MgCl2 (P42/mnm, No. 136) | HSE06@PBE | calculated minimum direct band gap: 6.175 eV [measured: MgCl2 (R-3m): band gap = 7.5 eV (estimated from Cl K X-ray emission and absorption spectra)]